Simulation summary

## YScGaN3 (space group P3m1)
DFT (PBEsol) results
formation energy: -1.30 eV atom⁻¹

## CsCl-type RuGa
DFT (r2SCAN) results
formation energy: -0.32 eV atom⁻¹
measured: formation enthalpy = -70.8 kJ/mol (give or take 0.024, by direct synthesis calorimetry)

## Pb4HfO6 (space group R-3c)
SCAN results
remark: doubtful: it includes the strain energy of another functional's geometry
formation energy: -1.76 eV atom⁻¹

## RhNi2Al3 (space group P-3m1)
SevenNet-l3i5 (machine-learned potential) results
formation energy: -0.81 eV atom⁻¹

## CsKGe2Br6 (space group Pm)
DFT (PBEsol) results
formation energy: -1.21 eV atom⁻¹

## Si2GeO6 (space group C2)
DFT (PBE) results
remark: doubtful: it includes the strain energy of another functional's geometry
formation energy: -2.29 eV atom⁻¹

## Ca2H3PO6 (space group P-62m)
r2SCAN+D3(BJ)-ATM results
formation energy: -2.14 eV atom⁻¹

## MnCoPt6 (space group P4/mmm)
DFT (r2SCAN) results
formation energy: -0.33 eV atom⁻¹